When defect chalcopyrite manganese thiogallate is calculated with HSE06 hybrid DFT, the computed minimum vertical gap between the valence and conduction bands is 3.52 eV and the computed fundamental gap including spin–orbit effects is 3.52 eV. Measurements on it find a band gap of 3.75 eV (single crystal, along c, spectroscopic ellipsometry) and a band gap of 3.47 eV (single crystal, in the basal plane, spectroscopic ellipsometry). We ran r2SCAN meta-GGA on Mg2ZnP2 (P3m1) and found that its density is 3.19 g/cc, its energy above the lowest-energy combination of other phases is 15 meV atom⁻¹ and its crystal binding energy relative to isolated atoms is 2.97 eV atom⁻¹. We ran DFT (PBEsol) on AlCo<sub>3</sub>Fe<sub>2</sub> (P-3m1, #164) and found that its computed electronic band gap is 0.00 eV. We ran r2SCAN meta-GGA on the (103) surface of Co2Al (P4/mmm) and found that its E<sub>surf</sub> is 2.26 J/m². When a (100) slab of TlPd<sub>4</sub>As<sub>3</sub> (Imm2, #44) is calculated with r2SCAN meta-GGA, the E<sub>surf</sub> is 0.73 J/m². When BeCdS<sub>2</sub> (Pna2<sub>1</sub>, #33) is calculated with HSE06 hybrid DFT, the computed minimum vertical gap between the valence and conduction bands is 3.63 eV and the computed fundamental gap including spin–orbit effects is 3.62 eV. When a (110) slab of Co<sub>2</sub>FeB (Pnma, #62) is calculated with r2SCAN meta-GGA, the E<sub>surf</sub> is 2.51 J/m². When NaGeSbO<sub>5</sub> (C2/c, #15) is calculated with r2SCAN meta-GGA, the shear modulus of elasticity is 53 GPa and the E-modulus is 136 GPa. We ran self-consistent phonons (a learned potential corrected by r²SCAN, on DFT's structure as the potential relaxed it when warm) on ZnAl2GeN4 (I-42m) (temperature: 300) and found that its lowest static phonon frequency in the supercell at 300 K (SCPH, r2SCAN-corrected potential) is 98 cm^-1, its static frequency of the softest cell-doubling mode at 300 K (SCPH, r2SCAN-corrected potential) is 141 cm^-1, its static ω(Γ) of the lowest optical branch at T = 300 K (SCPH, ML potential corrected to r2SCAN) is 190 cm^-1, its static frequency of the lowest zone-center optical phonon, if polar, at 300 K (SCPH, r2SCAN-corrected potential) is 190 cm^-1, its anharmonicity score σ^A with quantum zero-point fluctuations at 300 K from SCPH using an r2SCAN-corrected machine-learned potential is 0.18 and its SCPH atomic volume at 300 K using an r2SCAN-corrected potential is 10.95 Å^3/atom. When Re<sub>3</sub>NbTa<sub>4</sub> (Pmmm, #47) is calculated with r2SCAN meta-GGA, the net magnetic moment μ is 0.00 μ_B/atom. When a (101) slab of alpha-Pt<sub>12</sub>Si<sub>5</sub> is calculated with r2SCAN meta-GGA, the E<sub>surf</sub> is 1.63 J/m². We ran HSE06 hybrid DFT on Li2W2O7 (P-1) and found that its computed electronic band gap is 5.10 eV. Experiment gives it a band gap of 4.03 eV (powder, UV-Vis diffuse reflectance).